Computed values

formula; symmetry; system; method; remark; volume [Å³/atom]; measured
CsVCl3; P63/mmc; +1.5% biaxial strain in the (0001) plane; PET-OMat-S (machine-learned potential); -; 30.6; unstrained CsVCl3 (P63/mmc): volume 26.79 Å³/atom (diffraction)
Ba2AlBiO6; Fm-3m; -; OFR2; -; 13.3; -
tetragonal Mg2Sc2Co; I4/mmm; P = 2 GPa; PET-OMat-S (machine-learned potential); -; 19.5; -
orthorhombic carbon disulfide; Cmce; (010) biaxial strain, ε = +1.5%; DFT (LDA); doubtful: it relaxed to a cell whose proportions differ from the given one's by over 8%; 22.2; -
Cd3BeS2Te2; Pm; -0.75% biaxial strain in the (001) plane; PET-OMat-S (machine-learned potential); -; 27.3; -
MnPd2; Pnma; -; MACE-MPA-0 (machine-learned potential); -; 15.3; -
ReNiSn; P-43m; at 5 GPa; SevenNet-0 (machine-learned potential); -; 16.6; -
hexagonal LaSH; P-6m2; P = 12 GPa; DFT (r2SCAN); -; 16.4; -
Ag2CdSiSTe3; P1; P1 order with 67% unlike pairs; DFT (r2SCAN); -; 29.0; -
In3Ga3NP4As; P1; -0.75% biaxial strain in the (010) plane; DFT (r2SCAN); -; 21.2; -
orthorhombic pentafluorophenylsilver; Cmcm; -; rev-vdW-DF2; -; 12.9; volume 13.15 Å³/atom (173 K, diffraction)
orthorhombic TaTiRu2; Pmma; (010) biaxial strain, ε = +0.5%; PET-MAD-S 1.6 (machine-learned potential); -; 15.5; -